Simulation summary

r2SCAN gives CdMgSb4 (space group No. 22) (carriers: holes, per-atom: 0.1) a superconducting temperature with 0.1 holes per atom in r2SCAN of 7.6 K, a superconducting temperature by anisotropic theory with 0.1 holes per atom in r2SCAN of 7.7 K, an electron-phonon coupling λ with 0.1 holes per atom in r2SCAN of 1.22 and a logarithmic mean energy of the phonons that couple with 0.1 holes per atom in r2SCAN of 6.9 meV.
Boltzmann equation in r²SCAN gives Rb3Ba4AgHf2Zr2Nb4O24 (space group Cmm2) a ratio of the best direction's lattice thermal conductivity to the worst's at 300 K by the Boltzmann equation in r2SCAN of 1.13, a lattice thermal conductivity in its worst direction at 300 K by the Boltzmann equation in r2SCAN of 2.66 W/(m K), a mean width of the phonons, as a share of their frequency, in r2SCAN at 300 K of 3.7 % and a mean lattice thermal conductivity in r2SCAN at 300 K of 2.78 W/(m K).
self-consistent phonons (a learned potential corrected by r²SCAN, on DFT's structure as the potential relaxed it when warm) predicts that Ca2AgN (space group Cmcm) (temperature: 300) has a lowest static frequency in the superlattice at 300 K by SCPH in a potential corrected to r2SCAN of 18 cm⁻¹, a static frequency of the softest mode that doubles the cell at 300 K by SCPH in a potential corrected to r2SCAN of 18 cm⁻¹, a static frequency of the lowest optical mode at Γ at 300 K by SCPH in a potential corrected to r2SCAN of 52 cm⁻¹, an anharmonicity σ, with zero-point motion, at 300 K by SCPH in a potential corrected to r2SCAN of 0.26, a volume at 300 K by SCPH in a potential corrected to r2SCAN of 20.49 Å³ per atom and a vibrational free energy at 300 K by SCPH in a potential corrected to r2SCAN of -14.2 meV per atom.
r²SCAN+rVV10 predicts that MgAs2 (space group No. 98) has a theoretical band gap of 1.1 eV.
In experiments on Al4Bi2O9 (Pbam), the density is 6.12 g/cm³. r2SCAN gives mullite-type Al4Bi2O9 a density of 6.21 g/cm³, an energy above competing phases of -27 meV/atom and a cohesive energy of 5.63 eV/atom.
r²SCANh gives GeSi4As4 (space group No. 205) a formation energy of 0.0 eV/atom.
r²SCAN, from the Fermi surface predicts that D03 SnCu3 has a mean plasma frequency of 7.90 eV.
HSEsol predicts that TaZr4N7 (space group No. 5) has a theoretical band gap of 0.7 eV.
r2SCAN gives ZrO4Se (space group No. 62) a volume of 15 Å³/atom.
r2SCAN gives SrLa2Nb2WO12 (space group C2/c) a formation energy of -3.2 eV/atom.
r2SCAN gives In2PdEu (space group No. 63) a volume of 24 Å³/atom.
r²SCAN+U predicts that MgMoO4 (space group I4132) (temperature: 300) has a share of the heat-carrying phonons' scattering that is by four-phonon collisions at 300 K by the Boltzmann equation in r2SCAN+U of 6.1 %.
r2SCAN predicts that GaCoMo (space group No. 216) has a shear modulus of 98 GPa and a Young's modulus of 253 GPa.
r2SCAN gives NaCs2As3O9 (space group No. 198) a shear modulus of 12 GPa and a Young's modulus of 28 GPa.
When Ag2KSbS4 (I-42m) is measured, the volume is 25.01 Å³/atom (diffraction). r2SCAN gives Ag2KSbS4 (space group No. 121) a volume of 25 Å³/atom.
r²SCANh gives ilmenite-type TiSnO3 (space group R-3) a volume of 16 Å³/atom.